First-principles data

rhodochrosite (CMnO3) (R-3c); vdW-DF2; elastic constant C33 112 GPa; elastic constant C44 35.1 GPa; elastic constant C66 52.5 GPa; vs experiment: C33 = 133 GPa (Brillouin scattering), C44 = 44.5 GPa (Brillouin scattering), C66 = 66 GPa (Brillouin scattering)
CdCl2-type Cl2Ni; HSE06 (remark: of the electrons alone, at long wavelengths); refractive index 1.76; birefringence 0.310
As2Br3Cd4 (Pa-3); BEEF-vdW; lattice constant a 13.064 Å; vs experiment: a = 12.625 Å (150 K, diffraction)
columbite-type Nb2NiO6; MS2; volume 11 Å³/atom; vs experiment: volume = 11.16 Å³/atom (diffraction)